Simulation summary

When Mg4S3Te (R3m) is calculated with Hartree-Fock, the mean atomic volume is 26 Å³/atom.

When Be2ZnHgS4 (P-42m) ((001) in-plane biaxial strain of +1%, no out-of-plane cell relaxation) is calculated with AK13, the average ε∞ is 5.280, the isotropically averaged refractive index n(λ → ∞) is 2.298 and the signed birefringence (nε − nω) is 0.053.

We ran r2SCAN+D3(BJ)-ATM on potassium azide (R-3m) (under +6.75% shear between [1-100] and [11-20]) (remark: without LO-TO splitting) and found that its highest-frequency Γ mode without LO–TO splitting is 2151 1/cm. Experiment gives unstrained KN3 (I4/mcm) a highest zone-centre phonon of 2030 cm⁻¹ (powder, IR spectroscopy).

We ran r²SCAN on Ti5Ta (P-62m) (remark: without LO-TO splitting) and found that its highest-frequency Γ mode without LO–TO splitting is 281 1/cm.

We ran optB88-vdW on CsKH2S2 (Pm) ((100) in-plane biaxial strain of -1%) and found that its energy difference ΔE with respect to the unstrained lattice is 0.421 meV/atom and its average of the two in-plane principal stresses (tension taken as positive) is -0.255 GPa.

When InGa2B2Sb5 (R3m) is calculated with r2SCAN+D3(BJ) (remark: doubtful: it includes the strain energy of another functional's geometry), the formation enthalpy is 0.2 eV atom⁻¹.

When ZrRu2Si (Fm-3m) (uniaxial [001] strain of -3%) is calculated with r²SCAN, the energy difference ΔE with respect to the unstrained lattice is 16.13 meV/atom and the uniaxial stress σ (positive in tension) is -11.81 GPa.

We ran SevenNet-l3i5 (machine-learned potential) on Ag2LaAs2 (P-3m1) (remark: without LO-TO splitting) and found that its highest-frequency Γ mode without LO–TO splitting is 157 1/cm.

When Ge3C (R-3m) is calculated with DFT-LDA, the DOS within ~0.2 eV of EF is 0.085 states/eV per atom.

When NaICl2 (P63/mmc) is calculated with optB88-vdW, the formation enthalpy is -1.3 eV atom⁻¹.

We ran DFT-LDA on Ba2MgH6 (P-3m1) and found that its computed Eg is 2.6 eV.

When CoAlSi (F-43m) is calculated with N12, the bulk modulus is 164 GPa.